Computed values

| formula | space group | case | observed | functional | remark | CBM depth below vacuum [eV] |
|---|---|---|---|---|---|---|
| CuPt-ordered In$_{2}$AsSb(11$\bar{2}$0) slab | - | 6.8 Å film | - | HSE06 | - | 4.2 |
| TiSnS4 | Imma | (110) surface, 5.0 Å film | - | PBE | - | 5.2 |
| WSeTe | P$\bar{3}$m1, #164 | two-dimensional structure, 3 layers | - | PBE | doubtful | 3.4 |
| AlBN$_{2}$ | - | (11$\bar{2}$0) thin film, about 7 Å thick ({110} on the underlying cubic axes) | - | optB88-vdW | - | 3.0 |
| cuprous oxide(1 1 1) slab | Pn$\bar{3}$m, #224 | 7.4 Å film | Cu2O (cuprite, Pn-3m): electron affinity 3.3 eV (approximate) | HSE06 | - | 3.9 |
| indium monoselenide | R3m, #160 | two-dimensional structure, 3 layers | InSe (layered, R3m): electron affinity 4.45 eV (few layers) | PBE+D3(BJ) | - | 4.7 |
| PbO | - | sheet | - | PBEsol | - | 2.2 |
| lithium niobate | - | (0001) thin film, about 9 Å thick, with H for the outermost Li | - | LDA | - | 4.8 |
| CaTlScN2 | R3m | (11-20) surface, 3.4 Å film | - | PBEsol | - | 2.1 |
| magnesium tantalate(0 0 1) slab | P4$_{2}$/mnm, #136 | 9.2 Å film | - | PBEsol | - | 5.0 |
| NaCdSb(0 1 0) slab | Pnma, #62 | 9.4 Å film | - | r²SCAN | - | 3.2 |
| ScAlN2 | C2/m | (010) surface, 7.6 Å film | - | PBE | - | 3.1 |
| GeSiO$_{4}$(0 0 1) slab | P2/c, #13 | 4.7 Å film | - | r²SCAN | - | 4.1 |
| PdSeS(1 0 0) slab | Pca2$_{1}$, #29 | 5.8 Å film | - | PBEsol | - | 4.7 |
| InAl$_{2}$N$_{3}$(11$\bar{2}$0) slab | P3m1, #156 | 8.1 Å film | - | LDA | - | 4.3 |
| Ga3NAs2 | P3m1 | (11-20) surface, 5.6 Å film | - | PBE | - | 4.2 |
| PbSnBr$_{4}$ | C2/m, #12 | two-dimensional structure, 1 layer | - | PBE0@PBE | - | 3.6 |
| Zr$_{2}$VN$_{3}$(10$\bar{1}$0) slab | P$\bar{3}$m1, #164 | 5.4 Å film | - | PBEsol | doubtful | 3.2 |
| PbCdSSe(11$\bar{2}$0) slab | P3m1, #156 | 8.1 Å film | - | r2SCAN+rVV10 | - | 3.9 |
| corundum-type In2O3 | R-3c | (0001) surface, 9.8 Å film | In2O3 (Ia-3): electron affinity 4.45 eV | PBE+D3 | - | 5.1 |
| elpasolite Cs$_{2}$KScCl$_{6}$(1 1 0) slab | - | 11.7 Å film | - | PBE | - | 2.9 |
| Ti2N2O | Cmc21 | (010) surface, 12.0 Å film | - | PBEsol | - | 2.6 |
| Pt$_{4}$SeS$_{3}$Te$_{4}$ | - | two-dimensional structure | - | HSE06@PBE | doubtful | 4.9 |
| Al$_{2}$TeSe | - | two-dimensional structure | - | rSCAN | doubtful | 3.6 |